First-principles data

Within r2SCAN meta-GGA, trigonal Rh5Co [P-3m1] (-0.5% biaxial strain in the (0001) plane) (remark: doubtful) is found to have a volume of 13.3 Å³ per atom.
Within r2SCAN meta-GGA, monoclinic Pt2PdNiSi4 [Pm] is found to have a volume of 14.3 Å³ per atom.
Within DFT (PBEsol), tetragonal AgMnSi [P4/nmm] is found to have a volume of 14.4 Å³ per atom.
orthorhombic ZnCu2O3 [Cmmm] was studied in r2SCAN meta-GGA, where its volume equals 10.3 Å³ per atom.
Within r2SCAN meta-GGA, trigonal Mg2HgBeTe4 [P3m1] is found to have a volume of 31.4 Å³ per atom.
Within GAM, Y6Co4AgAu [I4/mmm] (remark: doubtful) is found to have a volume of 21.5 Å³ per atom.
Within DFT-LDA, double perovskite Cs2NaYBr6 is found to have a volume of 32.9 Å³ per atom. When it is measured, the volume is 36.12 Å³/atom (diffraction).
Within r2SCAN meta-GGA, Ag2HfSe3 [C2/m] is found to have a volume of 23.9 Å³ per atom.
tetragonal CTe2 [P42/mnm] (at 3 GPa) was studied in vdW-DF2, where its volume equals 32.3 Å³ per atom.
Mg2YAsO6 [R3] (R3 order with 46% unlike pairs) was studied in HSE06 hybrid DFT, where its volume equals 10.4 Å³ per atom.
orthorhombic MgSiN2 [Pna21] was studied in PET-OMAD-S (machine-learned potential), where its volume equals 10.7 Å³ per atom.
Within HSE06 hybrid DFT, tetragonal Nb5MnAu4 [P4/mmm] is found to have a volume of 16.8 Å³ per atom.
orthorhombic CaYCo [Cmcm] (no spin) was studied in DFT (PBEsol), where its volume equals 25.8 Å³ per atom.
Within optB88-vdW+U, rhombohedral EuCu2Al [R-3m] is found to have a volume of 20.6 Å³ per atom.
Hf4InGa [Cmmm] was studied in PET-OMat-S (machine-learned potential), where its volume equals 21.2 Å³ per atom.
rhombohedral CsLuCl2Br2 [R3m] (at 0.5 GPa) was studied in r2SCAN meta-GGA, where its volume equals 33.0 Å³ per atom.
Within MEAM (force field), MoPt [Pmma] (+1.5% biaxial strain in the (001) plane) is found to have a volume of 15.1 Å³ per atom.
Within DFT (PBEsol), hexagonal InAlO3 [P63/mmc] is found to have a volume of 10.9 Å³ per atom.
Within BEEF-vdW, Pt5CuP [P4/mmm] (+2.4% uniaxial strain along [100]) is found to have a volume of 15.5 Å³ per atom.
HfZr2NiSi4 [Pm] was studied in r2SCAN meta-GGA, where its volume equals 16.6 Å³ per atom.
rhombohedral SrBiFeNbO6 [R3] was studied in HSE06 hybrid DFT, where its volume equals 13.3 Å³ per atom.
Within r2SCAN meta-GGA, monoclinic Sn6Ge7Pb3 [Pm] is found to have a volume of 30.8 Å³ per atom.
Within r2SCAN+rVV10, tetragonal Au5GaP [P4/mmm] is found to have a volume of 17.5 Å³ per atom.
orthorhombic CaMg2Ir [Cmcm] (-0.5% biaxial strain in the (001) plane) was studied in DFT (PBEsol), where its volume equals 21.5 Å³ per atom.